LiZnPTe3Se [P1] / optB86b-vdW (remark: doubtful: it includes the strain energy of another functional's geometry) / formation energy per atom: -0.26 eV per atom
HfGeSi2N4O2 [P1] / DFT-PBE / mean interatomic distance between hafnium and its 4 nearest neighbouring atoms: 2.017 Å
ZnGeN2 [R3m], (11-20) facet, 8.1 Å thick layer / DFT-PBEsol / calculated minimum direct energy gap: 0.424 eV; vs observed: bulk ZnGeN2 (Pna21): band gap = 3.4 eV (photoluminescence)
vysotskite (PdS), Au_{Pd} center (site 3 of 3), Au doping level: 12.5% / DFT-PBE / lattice parameter a: 6.551 Å / unit-cell parameter c: 6.680 Å / average of the 4 shortest interatomic distances from the doping site: 2.397 Å / change in average atomic volume: 1.524 %
B1 BaTe / DFT-PBEsol / lattice parameter a: 6.954 Å / mass density: 5.234 g/cm3 / ⟨dNN⟩: 3.477 Å / closest atom–atom distance: 3.477 Å; vs observed: a = 7 Å (cF8), density = 5.13 g/cm³ (298 K)
GeSi3O8 [P-4], Al_{Si} center (site 2 of 2), 1 out of 6 / DFT-PBE (remark: doubtful: it includes the strain energy of another functional's geometry) / substitution energy E_sub: 2.52 eV
H12CrN4Cl2I [C2/m], Br_{Cl} center, 1 out of 4 / DFT-PBEsol / M_tot per cell: 6 Bohr magnetons / largest atomic spin magnetic moment: 2.852 Bohr magnetons
In3Al3As5Sb [Cm], neutral V_{Al} center (site 2 of 3), 36 atoms per supercell / DFT-PBE / calculated energy gap between occupied and unoccupied states: 0.000 eV
L10 CoPd / SevenNet-l3i5 (machine-learned potential) / mixing energy relative to Pd and Co in the Fm-3m structure: 51.47 meV per atom
PdSe2 [Pa-3], (010) facet, 12.5 Å thick layer / DFT (LDA) / vacuum work function: 5.22 eV; vs observed: PdSe2 (puckered pentagonal layered, Pbca): work function = 4.88 eV (film, 20 layers, Kelvin probe force microscopy)
BaSrTi2O6 [Pm], vanadium substituting for Ti (site 2 of 2), V doping level: 25% / SCAN / M_tot per cell: 1 Bohr magnetons / largest atomic spin magnetic moment: 0.845 Bohr magnetons
BAlAsBi [R3m], (11-20) facet, 3.9 Å thick layer / MS2 / ionization potential (IP): 5.20 eV
HgZnO2 [P3m1], (11-20) facet, 6.8 Å thick layer / DFT-PBE / ⟨dNN⟩: 1.950 Å / separation of the film's two opposite outermost atomic planes: 5.545 Å / closest atom–atom distance: 1.849 Å
In2GaB2AlAs6 [Cm] / DFT (LDA) / average volume per atom: 20.4 Å^3/atom
Hf2TiC3 [Immm], (010) facet, 6.8 Å thick layer / DFT-r2SCAN / average DOS within approximately ±0.2 eV of the Fermi level: 0.156 states/eV per atom
HfWO4 [P21], (001) surface, 15.6 Å film / DFT-r2SCAN / vacuum work function: 2.64 eV
ZrPtSi2 [Pmn21], neutral V_{Si} center (next to 4 Pt, 3 Si and 3 Zr), 32 atoms per supercell / DFT-PBEsol / average DOS within approximately ±0.4 eV of the Fermi level: 0.360 states/eV per atom
alpha-cristobalite GeO2 [P41212], (100) facet, 5.0 Å thick layer / PBEsol+D3(BJ) (remark: doubtful: it includes the strain energy of another functional's geometry) / surface formation energy: 0.58 J/m²
Ag [Fm-3m], (111) facet, 9.6 Å thick layer / DFT-PBE (remark: doubtful) / surface formation energy: 0.71 J/m²; vs observed: Ag (Fm-3m): mean surface energy = 1.086 J/m²
Sn3SiSSe7 [P1] / PET-MAD-S 1.6 (machine-learned potential) / modulus of rigidity (Hill average): 10.67 GPa / VRH Young's modulus: 26.57 GPa / largest normal-mode wavenumber at the simulation cell's Brillouin-zone center: 426.4 1/cm / alloy formation enthalpy from the C2 parent compounds Sn4SSe7 and Si4SSe7: 0.496 meV per atom / polycrystalline Poisson's ratio ν (Hill average): 0.245 / longitudinal sound speed in the polycrystalline material: 2.656 km/s
PtSeTe [P3m1], (11-20) facet, 9.8 Å thick layer / PET-OMat-S (machine-learned potential) / surface formation energy: 0.79 J/m²
LiHS [Pmc21], neutral S vacancy (site 2 of 2), 24-atom cell, from the pure elements / SevenNet-0 (machine-learned potential) / ΔEf: 2.26 eV
Al6PSb5 [Pm] / DFT-PBEsol / average volume per atom: 27.7 Å^3/atom
Re2AlB2 [Cmmm], (110) facet, 5.8 Å thick layer / DFT (LDA) / surface formation energy: 3.23 J/m²
Cu2InAlO4 [P-3m1], neutral Cu-on-In antisite, 32-atom cell, from the pure elements / PET-OMat-S (machine-learned potential) / ΔEf: 2.00 eV
delafossite AgInO2, (10-10) facet, 3.9 Å thick layer / SevenNet-l3i5 (machine-learned potential) / surface formation energy: 1.14 J/m²
ScInAl2N4 [Pm] / DFT-PBEsol / largest normal-mode wavenumber at the simulation cell's Brillouin-zone center: 707.5 1/cm
rutile SnO2 [P42/mnm], (001) surface, 8.0 Å film / HSE06@PBE / electron affinity (EA): 5.70 eV; vs observed: SnO2 (P42/mnm): electron affinity = 4.45 eV
MoSeTe [R3m], 2D form, 2-layer-thick film / PET-OMAD-S+D3(BJ) (machine-learned potential) / energy of cleavage: 1.03 J/m²
TiNb2CN2 [I4mm], (110) surface, 6.6 Å film / rev-vdW-DF2 / average DOS within approximately ±0.2 eV of the Fermi level: 0.441 states/eV per atom
P-AuBr, 2D form, 5-layer-thick film / PBE+D3(BJ) / energy of cleavage: 0.31 J/m²
HfZrSeTe3 [P3m1], As_{Te} center (site 2 of 6), 1 out of 18 / PBE+D3(BJ) / lattice parameter a: 3.826 Å / unit-cell parameter c: 25.62 Å / average of the 3 shortest interatomic distances from the doping site: 2.632 Å / change in average atomic volume: -0.741 %